{"compound": "monoclinic Ga5Mg", "space_group": "C2/m", "method": "DFT-HSE06", "remark": "doubtful: it includes the strain energy of another functional's geometry", "formation energy [eV per atom]": 0.0}
{"compound": "trigonal BaBr6Ca2", "space_group": "P-31m", "system": "(11-20) face, 3.7 Å film", "method": "r²SCAN+D3(BJ)+SOC", "remark": "doubtful: it includes the strain energy of another functional's geometry", "surface energy [J/m²]": 0.3}
{"compound": "orthorhombic Cd3STe2", "space_group": "Imm2", "system": "V_Te[0] defect, 30-atom cell, from the pure elements", "method": "SCAN+rVV10", "remark": "doubtful: it includes the strain energy of another functional's geometry", "formation energy [eV]": 2.6}
{"compound": "cubic Ag3HfNaS4", "space_group": "P-43m", "system": "Mg_Na defect, 1 in 4", "method": "MGGAC", "computed widest gap near the Fermi level [eV]": 1.973, "computed gap between filled and empty levels [eV]": 0.000}
{"compound": "triclinic copper niobate", "space_group": "P-1", "system": "(100) face, 3.6 Å film", "method": "DFT-HSE06", "remark": "not the ground state", "mean distance to the nearest neighbour [Å]": 1.838, "distance between the film's outermost nuclei [Å]": 2.429, "shortest distance between two atoms [Å]": 1.786}
{"compound": "orthorhombic CoGeTe", "space_group": "Pbca", "experiment": "a = 6.193, b = 6.233, c = 11.129 Å (cell quoted from ICSD 419780, on the paper's own axes)", "method": "DFT-r2SCAN", "lattice constant a [Å]": 6.169, "lattice constant b [Å]": 6.210, "lattice constant c [Å]": 11.12}
{"compound": "tetragonal AgAuGaTi", "space_group": "P4/nmm", "method": "DFT-HSE06", "computed band gap [eV]": 0.0}
{"compound": "tetragonal SnTi2", "space_group": "I4/mmm", "system": "(001) face, 4.5 Å film", "method": "vdW-DF2", "density of states within about 0.2 eV of the Fermi level [states/eV per atom]": 1.857}
{"compound": "Ba2N2F", "space_group": "C2/c", "method": "DFT-r2SCAN", "formation energy [eV per atom]": -1.7}
{"compound": "trigonal I6LiNaRe", "space_group": "P312", "method": "PBEsol+SOC", "remark": "not the ground state", "net magnetic moment [μB per atom]": 0.3}
{"compound": "Mg4Ag3Ge", "space_group": "R-3m", "system": "neutral Mg vacancy (14-fold site), 32-atom cell", "method": "DFT-PBEsol", "density of states within about 0.4 eV of the Fermi level [states/eV per atom]": 0.288}
{"compound": "monoclinic Ge6Se7Sn2Te", "space_group": "Cm", "system": "In_Ge defect (site 1 of 5), 1 in 12", "method": "r²SCAN+rVV10", "substitution energy [eV]": -0.3}
{"compound": "trigonal Al2GaP3", "space_group": "P3m1", "method": "DFT-r2SCAN", "lattice constant a [Å]": 3.859, "lattice constant c [Å]": 19.05}
{"compound": "monoclinic Cd4Se6Si", "space_group": "Cc", "system": "In_Si defect, 1 in 4", "method": "DFT-r2SCAN", "remark": "doubtful", "net spin moment of the cell [μB]": 0.284, "largest spin moment on one atom [μB]": 0.097}
{"compound": "GaAl6As7", "space_group": "I-4m2", "system": "neutral H interstitial, 28-atom cell, from the pure elements", "method": "DFT-PBEsol", "formation energy [eV]": 1.6}
{"compound": "MnPtSe4", "space_group": "C2/m", "system": "Cr substituting for Mn, 1 in 6", "method": "DFT-HSE06", "remark": "not the ground state; doubtful: the moment doesn't fit the electron count, so bands are partly filled on this k-mesh", "computed gap between filled and empty levels [eV]": 0.000, "net spin moment of the cell [μB]": 17.75, "largest spin moment on one atom [μB]": 3.788}
{"compound": "rhombohedral Ba3MoO9W", "space_group": "R3c", "method": "GAM", "mean electron effective mass [electron masses]": 3.84}
{"compound": "hexagonal Ge2Mn3SiZr3", "space_group": "P-62m", "system": "(10-10) face, 22.7 Å film", "method": "DFT-HSE06", "net magnetic moment [μB per atom]": 1.0}
{"compound": "trigonal NO2Ti6", "space_group": "P-31m", "system": "O_i[0] defect, 27-atom cell, from the pure elements", "method": "DFT-PBEsol", "formation energy [eV]": -4.9}
{"compound": "monoclinic InLa3Sn3", "space_group": "C2/m", "method": "r²SCAN+D3(BJ)", "density of states within about 0.4 eV of the Fermi level [states/eV per atom]": 0.640}
{"compound": "tetragonal BaIn6Pt4", "space_group": "I-42m", "system": "(001) face, 10.0 Å film", "method": "optB88-vdW", "remark": "doubtful: it includes the strain energy of another functional's geometry", "surface energy [J/m²]": 1.1}
{"compound": "tetragonal Cs2O4RbTc", "space_group": "I-42m", "method": "TPSSh", "remark": "doubtful: it includes the strain energy of another functional's geometry", "energy of mixing from Cs3TcO4 and Rb3TcO4 in the I-42m structure [meV/atom]": 11.11}
{"compound": "monoclinic Hf2MgS4", "space_group": "C2/m", "system": "(110) face, 10.2 Å film", "method": "DFT-r2SCAN", "mean distance to the nearest neighbour [Å]": 2.476, "distance between the film's outermost nuclei [Å]": 9.448, "shortest distance between two atoms [Å]": 2.414}
{"compound": "Y5C", "space_group": "R-3m", "system": "N substituting for C, 1 in 4", "method": "DFT-r2SCAN", "substitution energy [eV]": -2.5}